First-principles data

paramontroseite vanadium dioxide (Pnma), under +3.6% shear between [001] and [100] by DFT (r2SCAN) => net magnetization 0.33 μ_B/atom
PdBaGe3 (I4mm), -2% strain applied along the [110] axis by DFT (LDA) => density of electronic states g(E) within roughly 0.2 eV on either side of the Fermi level 0.360 states/eV per atom, total energy per atom referenced to zero strain 2.716 meV per atom, σ (uniaxial, tension positive) -2.108 GPa
L12 zirconium trialuminide by HISS => mean atomic volume 16.9 Å^3/atom [lab value: ZrAl3 (I4/mmm): volume 17.28 Å³/atom (diffraction)]
ordered GeAs0.25P0.75 (I4mm) by DFT (r2SCAN) => ΔE_f 0.09 eV per atom
AlRbGeBr6 (P312) by PET-OMat-S (machine-learned potential) => mean atomic volume 36.4 Å^3/atom
W3ZrO8 (P1) by DFT (r2SCAN) => mean atomic volume 10.6 Å^3/atom
silicon carbide (Cmmm), at a pressure of 2 GPa by DFT (LDA) => calculated band gap 0.00 eV [lab value: SiC (phase not stated) at ambient pressure: band gap 2.3 eV (298 K, one of two polymorphs)]
Al2Ga2Ca2Se7S (Pm) by DFT-PBEsol => mean atomic volume 25.3 Å^3/atom
Ca2Si3O8 (C2/m) by HSE06+BSE => n_BSE(589 nm) 1.817
SrAlGaB2O7 (R3), +3% biaxial strain in the (0001) plane by optPBE-vdW => mean atomic volume 15.2 Å^3/atom
AlPd2Mg2 (Immm), uniaxially strained by +1.5% along [001], zero transverse strain by DFT-PBEsol (remark: without LO-TO splitting) => highest-frequency Γ mode without LO–TO splitting 373 1/cm
Al2CdZnAs2O2 (P21) by DFT (LDA) => ΔE_f -1.05 eV per atom
Cr2WTi (Fm-3m) by DFT (LDA) => mean atomic volume 13.0 Å^3/atom
AlBP2 (P-4m2), on the lattice of AlBAs2 by hybrid DFT (HSE06) => average nearest-neighbor distance ⟨d_NN⟩ 2.241 Å, average distance from the P site to its 4 nearest neighbors 2.274 Å
AlGaBAs3 (Imm2) by RPA@r2SCAN => ΔE_f -0.24 eV per atom
Si2Se3S (P21) by SCAN+rVV10 => electron effective mass m* 0.63 m₀
PdFe4Hf (F-43m), under +2.25% shear between [110] and [001] by MACE-MPA-0 (machine-learned potential) (remark: without LO-TO splitting) => highest-frequency Γ mode without LO–TO splitting 249 1/cm
LaCo2GeSi (I4mm) by HSE12s => calculated band gap 0.00 eV
VMgAsO2F8 (Cm) by r2SCAN+D3(BJ) => calculated band gap 2.49 eV
Mn2Mg2SiGe (Imma) by SevenNet-0 (machine-learned potential) (remark: not the ground state) => mean atomic volume 15.6 Å^3/atom
Zn2Mg2TeS3 (Cm) by r2SCAN+D4 => electron effective mass m* 0.23 m₀
Sn3P4 (P-43m) by MGGAC => calculated direct band gap 1.601 eV
barium triselenide (P-421m), uniaxially strained by +3.6% along [100], zero transverse strain by DFT (r2SCAN) => average nearest-neighbor distance ⟨d_NN⟩ 2.638 Å, d_min(Se–first shell) 2.386 Å, distance from Se to its farthest first-shell neighbor 2.386 Å
Nb2InK3O8 (P-3m1) by DFT-PBEsol => elastic constant C13 13.34 GPa, elastic constant C33 101.5 GPa, elastic constant C44 14.08 GPa, Poisson's ratio (Hill) 0.268, longitudinal sound velocity v_l (polycrystalline) 4.514 km/s, S-wave velocity of the polycrystalline material 2.543 km/s